lithium cadmium boride LiCdB2 (space group #164), SL with (m, n) = (4, 4) by DFT-PBE → density of states N(E) averaged over approximately EF ± 0.4 eV 0.181 states/eV per atom
Ta2NbCrP4 (space group Pmm2), 1 + 1 superlattice by DFT-PBE → mean separation ⟨d⟩ between chromium and its 6 closest neighbors 2.423 angstrom
MnSb (space group P63/mmc) by MACE-MPA-0 (machine-learned potential) → volume 20 Å³/atom [experimental value: volume 21.57 Å³/atom (diffraction)]
BaSrTaSnO6 (space group P4mm), 1 + 1 superlattice by DFT-r2SCAN → heat of formation -2.8 eV per atom
ordered Hf0.5Ti0.5Ge (space group #38) by optB86b-vdW → heat of formation -0.5 eV per atom
copper cobalt nitride Cu2Co2N (space group #123) by rSCAN → magnetization M 0.6 μ_B/atom
HfZrV2Re2 (space group Pmma), 2 + 2 superlattice by PET-OMAD-S (machine-learned potential) → bulk modulus 181 GPa
InGaSeS (space group P21), 2 + 2 superlattice by PET-OMAD-S (machine-learned potential) → bulk modulus 30 GPa
molybdenum disulphide, 2D sheet, bilayer, one layer rotated by 180°, S directly above Mo by vdW-DF-cx → CBM depth below vacuum 4.2 eV
ordered Sn0.5Si0.5O2 (space group #216) by SevenNet-l3i5 (machine-learned potential) → G_Hill 21.02 GPa, Hill-averaged Young's modulus 58.88 GPa, C11 112.9 GPa, C12 91.07 GPa, C44 32.55 GPa, frequency of the highest optical mode at Γ in the computed cell 1042 cm-1
Pd2SiGe (space group Pmc21), 1 + 1 superlattice by rVV10 (remark: doubtful: it includes the strain energy of another functional's geometry) → heat of formation -0.4 eV per atom
ordered W0.5Mo0.5Se2 (space group #187) by rev-vdW-DF2 (remark: doubtful: it includes the strain energy of another functional's geometry) → heat of formation -0.6 eV per atom
ordered ZnAl0.5In0.5PS (space group #160), SL with (m, n) = (1, 1) by DFT-PBEsol → heat of formation -0.6 eV per atom
BiSbSe2Te, sheet, two layers, parallel, Se over Se by DFT (LDA) (remark: doubtful) → CBM depth below vacuum 5.0 eV
C2 Nb1 Si1 (space group #186) by DFT-PBEsol → ρ_calc 4.944 g/cm^3, average nearest-neighbor distance 1.954 angstrom, lattice parameter along the a axis 3.202 angstrom, unit cell dimension c 10.97 angstrom, mean separation ⟨d⟩ between niobium and its 4 closest neighbors 2.074 angstrom
Ba2SnPbAs2I2 (space group Pmm2), 1 + 1 superlattice by PW91 (remark: doubtful: it includes the strain energy of another functional's geometry) → heat of formation -0.7 eV per atom